Simulation summary

[r²SCAN+D3(BJ)] tetragonal Sn₃HfS₈ (space group #115), pressurized to 3 GPa: atomic volume = 21.2 Å³ per atom
[PBEsol] orthorhombic AlInP₂ (space group #31): atomic volume = 22.7 Å³ per atom
[MACE-MPA-0 (machine-learned potential)] tetragonal Pd₂CaGe₂ (space group #139): atomic volume = 19.2 Å³ per atom
[SCAN] CdO (space group Fm-3m): atomic volume = 13.0 Å³ per atom [observed: volume 12.94 Å³/atom (diffraction)]